First-principles data

PBE gives β-MoSi2 [P6222] a V/N of 14 Å3/atom. In experiments on MoSi2 (I4/mmm), the volume is 13.42 Å³/atom (diffraction).
r2SCAN gives WCo2Al [No. 123] (remark: without LO-TO splitting) an ω_max(Γ) of 368 1/cm.
PET-OMat-S (machine-learned potential) predicts that Mn3Ge [No. 194] has a V/N of 12 Å3/atom.
PBE predicts that SnWO5 [No. 51] (-2.4% equibiaxial strain in (001), other strain components zero) has a DOS near E_F (about ±0.4 eV) of 0.151 states/eV per atom.
PBE+D3(BJ) gives RbMg2AsSe [I-4m2] a V/N of 32 Å3/atom.
PBE+U gives Cs5RbFe2O5 [No. 8] an a-axis length of 7.620 Å, a b-axis length of 12.46 Å, a unit cell dimension c of 7.479 Å and a cell angle beta (conventional cell) of 97.80 deg.
LDA predicts that InNa3Se2 [No. 47] has a heat of formation of -0.6 eV atom⁻¹.
PET-OMAD-S (machine-learned potential) gives TiSi2N4 [No. 9] a V/N of 10 Å3/atom.
MACE-MPA-0 (machine-learned potential) predicts that RuCoAl2 [Fm-3m] has a polycrystalline longitudinal sound velocity of 7.231 km s⁻¹, a v_t (polycrystal) of 4.201 km s⁻¹ and a Debye temperature from elastic constants of 596.2 K.
MACE-MPA-0 (machine-learned potential) predicts that B2 iron monosilicide has a G_H of 161.0 GPa, a Hill Young's modulus E_H of 418.5 GPa, a total energy with respect to the P213 structure of -11.31 meV atom⁻¹, a Poisson's ratio (Voigt–Reuss–Hill average) of 0.300, a polycrystalline longitudinal sound velocity of 9.063 km s⁻¹ and a v_t (polycrystal) of 4.846 km s⁻¹. In the lab, FeSi (P213) shows a shear modulus of 116.5 GPa (ultrasonic interferometry with synchrotron X-rays) and a Young's modulus of 310 GPa.
PBEsol predicts that Sc2PbS4 [Pnma] has a computed VBM–CBM gap of 1.5 eV.
r2SCAN predicts that cubic perovskite PbSnO3 [Pm-3m] has a V/N of 13 Å3/atom. In experiments on PbSnO3 (Fd-3m), the volume is 15.39 Å³/atom (diffraction).
PBE gives C1b MnPtSn (12 GPa) a magnetic moment per atom of 1.1 μB per atom. Experimentally, MnPtSn (F-43m) at ambient pressure has a saturation moment per atom of 1.17 μB (ground state).
AM05 predicts that GeSi2 [No. 8] (4 GPa) has a computed VBM–CBM gap of 0.3 eV.
PBEsol gives Cu2BC2 [No. 139] a heat of formation of 1.0 eV atom⁻¹.
WC predicts that Ba2H3NO6 [No. 189] (+2.4% biaxial strain parallel to (0001)) has a V/N of 13 Å3/atom. Experimentally, unstrained Ba2H3NO6 (P-62m) has a volume of 13.09 Å³/atom (150 K, diffraction).
revTPSS gives iron platinum [No. 187] a magnetic moment per atom of 1.6 μB per atom. In experiments on FePt (P4/mmm), the saturation moment per atom is 1.7 μB (magnetization).
PBEsol gives Sn3STe2 [I4/mmm] (on the lattice of Zn3STe2) a nearest-neighbor distance averaged over all atoms of 2.647 Å and a mean first-shell distance ⟨R⟩ for the Sn site of 2.749 Å.
PET-OMat-S (machine-learned potential) predicts that SnC8Si [No. 1] has a V/N of 8 Å3/atom.
vdW-DF-C09 gives AlB3N4 [No. 25] (4.5 GPa) a CBM effective mass of 0.63 m_e.
PBEsol predicts that Cu2ZnSnSe4 [I-42m] (+1.5% biaxial strain in the (100) plane, other dimensions held) has a total energy per atom referenced to zero strain of 4.191 meV atom⁻¹ and a ⟨σ_∥⟩ (tension positive) of 1.984 GPa.
rev-vdW-DF2 gives rock-salt tin monoselenide (-0.75% biaxial strain parallel to (001)) a total energy per atom referenced to zero strain of 1.461 meV atom⁻¹ and a ⟨σ_∥⟩ (tension positive) of -1.124 GPa.
r²SCAN+rVV10 predicts that Y6ScGaN8 [No. 12] (remark: doubtful: it includes the strain energy of another functional's geometry) has a heat of formation of -1.8 eV atom⁻¹.
AM05 predicts that cesium lead triiodide [No. 140] (+2.4% axial strain in the [100] direction) has a harmonic mean of the directional hole effective masses of 0.225 m_e, a total energy per atom referenced to zero strain of 0.842 meV atom⁻¹ and a tension-positive uniaxial stress of 0.232 GPa.
PBEsol predicts that L12 CuNi3 (6 GPa) has a V/N of 10 Å3/atom.
r2SCAN gives RuCo3Si8 [R-3m] a V/N of 13 Å3/atom.
PBEsol predicts that Zn6S5Se [No. 156] has an a-axis length of 3.819 Å, a unit cell dimension c of 18.75 Å, a calculated density of 4.427 g/cm^3 and a nearest-neighbor distance averaged over all atoms of 2.328 Å.
MS2 predicts that MgCuMn4O8 [No. 216] has a magnetic moment per atom of 0.6 μB per atom.
PBE predicts that face-centered cubic palladium has a V/N of 15 Å3/atom. When Pd (Fm-3m) is measured, the volume is 14.71 Å³/atom (diffraction).
PBE+rVV10L gives alpha-manganese telluride (-1% biaxial strain parallel to (0001)) an average electron speed at the Fermi level of 3.043 10⁵ m/s and a maximum local spin moment of 3.919 Bohr magnetons. In the lab, unstrained MnTe (P63/mmc) shows an ordered moment of 4.35 μB (single crystal, for Mn, single-crystal neutron diffraction at 90 K).
HSE06 gives HZO [No. 115] a computed VBM–CBM gap of 6.0 eV.
PBEsol gives Li2NaGa2 [No. 139] (remark: doubtful) an a-axis length of 4.882 Å.